With PBEsol+D3(BJ), we obtain for hexagonal ZnTe [P6422, no. 181] a computed band gap of 0.38 eV. In experiments on ZnTe (F-43m), the band gap is 2.3 eV (bulk).
Calculations on trigonal AlHfNbO6 [P-31c, no. 163] with mBJ yield a computed band gap of 3.31 eV.
Calculations on hexagonal ScAgGa [P-6m2, no. 187] (uniaxial [1-100] strain of +0.75%) with HSE06 yield a computed band gap of 0.00 eV.
With HSEsol, we obtain for SnZrI6 [R-3] a computed band gap of 1.54 eV.
Calculations on tetragonal AuLi2PSe4 [I-42m, no. 121] with HSEsol yield a computed band gap of 1.80 eV.
With PBEsol+SOC, we obtain for tetragonal Sr2PtSe [P4/mmm, no. 123] a computed band gap of 0.78 eV.
Calculations on tetragonal TiTa2Nb3 [P4/mmm, no. 123] with WC yield a computed band gap of 0.00 eV.
With DD-RSH-CAM, we obtain for orthorhombic ordered K0.75Rb0.25F [Cmmm, no. 65] a computed band gap of 12.48 eV.
With LDA, we obtain for rhombohedral ZrInSeS [R3m, no. 160] a computed band gap of 0.00 eV.
With HSE06, we obtain for trigonal CaSn2 [P-3m1, no. 164] (uniaxial [11-20] strain of +1.5%) a computed band gap of 0.00 eV.
With WC, we obtain for rhombohedral NaLaSSe [R3m, no. 160] a computed band gap of 2.23 eV.
With HSE06, we obtain for monoclinic Ag2InGaSe2Te2 [C2, no. 5] a computed band gap of 1.14 eV.
With HSE06, we obtain for tetragonal Li2ScGaTe4 [I-4, no. 82] a computed band gap of 2.23 eV.
With AM05, we obtain for monoclinic Y4HfZrN6 [C2/m, no. 12] ((001) in-plane biaxial strain of -2.4%) a computed band gap of 0.00 eV.
With HSE06, we obtain for orthorhombic VCu2 [Immm, no. 71] (at the lattice parameters of VNi2) a computed band gap of 0.00 eV.
With HSE06, we obtain for tetragonal HfO2 [P42/nmc, no. 137] a computed band gap of 6.38 eV. Experiment gives HfO2 (phase not stated) a band gap of 6.0 eV (gate oxide).
With HSE06, we obtain for rhombohedral Ag3AuSe2 [R32, no. 155] (at the lattice parameters of Ag3AuS2) a computed band gap of 1.67 eV. In the lab, unstrained Ag3AuSe2 (I4132) shows a band gap of 0.9 eV (powder, diffuse reflectance).
With HSE06, we obtain for trigonal ScZrSnC [P-3m1, no. 164] a computed band gap of 0.00 eV.
Calculations on orthorhombic RbHS [Cmcm, no. 63] ((001) in-plane biaxial strain of +2%) with BEEF-vdW yield a computed band gap of 3.09 eV.
Calculations on rhombohedral GeBi2Te4 [R-3m, no. 166] with LDA yield a computed band gap of 0.58 eV. As measured, it has a band gap of 0.19 eV (trigonal).
Calculations on rhombohedral RbYS2 [R3m, no. 160] with DD-RSH-CAM yield a computed band gap of 4.11 eV. Measurements on RbYS2 (R-3m) find a band gap of 4.04 eV (doped, band edge in photoluminescence excitation).
Calculations on TaPt2S3Te2Se [Cm] with HSE06+D3(BJ) yield a computed band gap of 0.00 eV.
Calculations on orthorhombic ZrTaAl [Imma, no. 74] with WC yield a computed band gap of 0.00 eV.
Calculations on C2BrNO [P-1] (at 4.5 GPa) with DD-PBE0 yield a computed band gap of 5.05 eV.
With evGW0@PBEsol, we obtain for rhombohedral KIrS2 [R3m, no. 160] a computed band gap of 2.00 eV.
With LDA, we obtain for tetragonal CuScCl4 [I-4, no. 82] (at the lattice parameters of CuInCl4) a computed band gap of 2.36 eV.
With LC-ωPBE, we obtain for tetragonal ordered Mg0.5Zn0.5Se [P-4m2, no. 115] (at a pressure of 1 GPa) a computed band gap of 7.60 eV.
With HSE06+D3(BJ), we obtain for SrSc2O4 [C2/m] a computed band gap of 4.81 eV.
With GW (G0W0@r2SCAN), we obtain for orthorhombic CsAg2F3 [Immm, no. 71] a computed band gap of 2.82 eV.
Calculations on cubic V4Co4SiGe3 [P-43m, no. 215] (at a pressure of 16 GPa) with HSE06 yield a computed band gap of 1.57 eV.
Calculations on orthorhombic Rb2PdF3I [Amm2, no. 38] with HSE06 yield a computed band gap of 2.00 eV.
Calculations on monoclinic Zr2Te3SeCl4 [Cm, no. 8] (+1.5% shear, axes [100] and [010]) with r2SCAN0 yield a computed band gap of 2.31 eV.